willemite-II silicon nitride
functional: DFT (LDA)
volume per atom: 9.5 A^3/atom
experiment: Si3N4 (P63/m): volume 10.42 Å³/atom (diffraction)

Al3P2As in Imm2, No. 44
functional: DFT-r2SCAN
remark: doubtful
effective mass of electrons: 0.32 m0

Hf2TiMoN4 (hafnium titanium molybdenum nitride) in R3m, No. 160, ε_biax = +2.25% in the (11-20) plane, all other strains zero
functional: DFT-PBE
near-Fermi-level density of states (DOS, window half-width ≈ 0.2 eV): 0.483 states/eV per atom
elastic strain energy: 20.03 meV atom⁻¹
⟨σ∥⟩ (tension positive): 12.79 GPa

BiSb3Se2Te4 in Imm2
functional: DFT-PBEsol
near-Fermi-level density of states (DOS, window half-width ≈ 0.2 eV): 0.598 states/eV per atom